Simulation summary

quaternary Heusler CoFeCrGe (1 1 0), 4.0-Å-thick slab / HSE06 (remark: doubtful) / work function 4.2 eV
ZnCu2GeS2Te2 in P1 / r²SCAN / computed band gap 0.4 eV
Rb3OI in P63/mmc, (11-20) surface, 7.7 Å film / HSE06 / computed band gap 1.9 eV
silicon sesquitelluride, neutral Si monovacancy (V_{Si}) (4-fold site) in a sheet, periodic cell with 30 atoms / r²SCAN / height between the outermost atoms 3.627 Å / mean outward shift of the defect site's first shell of neighbours -0.453 Å / largest shift of a host atom 1.104 Å
AuRb4Br3 in Cmmm / HSE06 / computed widest gap near the Fermi level 3.872 eV / computed gap between filled and empty levels 3.872 eV
MnSbTe, neutral Te-on-Sb antisite (Te_{Sb}) in a sheet, periodic cell with 36 atoms / HSE03 (remark: doubtful: this k-mesh is coarse for a metal) / work function 4.6 eV
AlZn2CaSi (0 1 0) in Imm2, 12.3-Å-thick slab / LDA (remark: doubtful) / density of states within about 0.2 eV of the Fermi level 0.336 states/eV per atom
Ag2MgGeTe4 (1 0 0) in I-42m, 9.5-Å-thick slab / HSE06 / electron affinity 4.8 eV
NbFe8Al3 in P3m1, neutral Nb-on-Al antisite (next to 3 Al, 12 Fe and 1 Nb), 36-atom cell, from the pure elements / SevenNet-l3i5 (machine-learned potential) / formation energy 0.0 eV
GaZn3Pd2Ir4Fe2Ti4 in Fmm2 / MACE-MPA-0 (machine-learned potential) / bulk modulus 183 GPa
Pt2Se3Te in P2/m, neutral Se monovacancy (V_{Se}) (site 3 of 3), periodic cell with 24 atoms / r²SCAN / density of states within about 0.4 eV of the Fermi level 0.304 states/eV per atom
UBaSi2O8 in Cmcm, neutral O monovacancy (V_{O}) (site 3 of 5), periodic cell with 24 atoms / DD-r²SCANH (remark: doubtful) / computed widest gap near the Fermi level 2.960 eV
Hf2Pt9Bi in P4/mmm, neutral Hf vacancy, 24-atom cell, from the pure elements / optPBE-vdW (remark: doubtful: it includes the strain energy of another functional's geometry) / formation energy 4.2 eV
AlH3 in Cmcm, Zn substituting for Al (site 1 of 2), 1 in 18 / GGA-PBEsol (remark: doubtful: the moment doesn't fit the electron count, so bands are partly filled on this k-mesh) / net spin moment of the cell 0.778 μB / largest spin moment on one atom 0.077 μB
Sc2Ca2Sb2P (1 0 0) in I4/mmm, 7.2-Å-thick slab / r²SCAN / work function 3.3 eV
Ga4Ca (1 0 0) in I4/mmm, 8.6-Å-thick slab / r²SCAN+D3(BJ)-ATM (remark: doubtful: it includes the strain energy of another functional's geometry) / surface energy 0.9 J/m2
CuNi2 (0 1 0) in C2/c, 8.6-Å-thick slab / GGA-PBEsol / density of states within about 0.2 eV of the Fermi level 1.582 states/eV per atom / spin polarisation near the Fermi level -73.73 % / largest spin moment on one atom 0.574 μB
Pd4MgAs2 in P1, neutral As-on-Mg antisite (As_{Mg}) (12-fold site), 28-atom supercell, referenced to the pure elements / GGA-PBEsol / formation energy 1.1 eV
SnGe8Si3 in P1, Al-for-Ge substitution (Al_{Ge}) (site 6 of 8), site fraction 1/16 / r²SCAN / computed gap between filled and empty levels 0.000 eV
Y6P5Bi in C2/m / GGA-PBEsol / formation energy -1.5 eV/atom
CsH2N, (110) film, about 10 Å thick (on the ordered crystal's own axes), with Li for the outermost H / optB88-vdW / ionization energy 1.1 eV
CdFr2Se2 in Ibam / HSE06 / computed widest gap near the Fermi level 2.408 eV / computed gap between filled and empty levels 2.408 eV
YAu2Ga2 in P4/nmm, (100) surface, 10.6 Å film / GGA-PBEsol / work function 4.4 eV
Cu2MgBa (10-10) in P6_3/mmc, 7.8-Å-thick slab / r²SCAN (remark: doubtful) / density of states within about 0.2 eV of the Fermi level 0.454 states/eV per atom
Bi4S3Te3 in Cm, neutral Te-on-Bi antisite (Te_{Bi}) (site 3 of 4), periodic cell with 30 atoms / PBEsol+D3(BJ) (remark: doubtful: the moment doesn't fit the electron count, so bands are partly filled on this k-mesh) / computed widest gap near the Fermi level 0.233 eV / computed gap between filled and empty levels 0.000 eV; vs observed: undoped Bi2Te1.5S1.5 (alloy, R-3m): band gap = 0.2 eV (ARPES at 10-80 K)
M-yttrium orthoniobate, Ru-for-Y substitution (Ru_{Y}), site fraction 1/4 / GGA-PBEsol / computed gap between filled and empty levels 0.143 eV
Tl3BO3 in P63/m, neutral Tl vacancy, 28-atom cell, from the pure elements / r²SCAN+rVV10 (remark: doubtful: it includes the strain energy of another functional's geometry) / formation energy 1.9 eV
VTi3Hf2N6 in Pm, neutral Hf-on-Ti antisite (Hf_{Ti}) (site 2 of 3), periodic cell with 24 atoms / r²SCAN / mean outward shift of the defect site's first shell of neighbours 0.026 Å / largest shift of a host atom 0.057 Å
InIr2Mg in P4/mmm, neutral interstitial H atom (H_{i}), periodic cell with 32 atoms / r²SCAN / density of states within about 0.4 eV of the Fermi level 0.265 states/eV per atom
AgAuNi6In2 in Cm / SevenNet-0 (machine-learned potential) / bulk modulus 132 GPa
hexagonal indium mononitride (10-10), 9.2-Å-thick slab / HSE06 / computed band gap 1.0 eV; vs observed: bulk InN (P63mc): band gap = 0.7 eV (photoluminescence)
ZnW4Ta5 (1 0 1) in P4/mmm, 12.7-Å-thick slab / HSE06 / density of states within about 0.2 eV of the Fermi level 0.489 states/eV per atom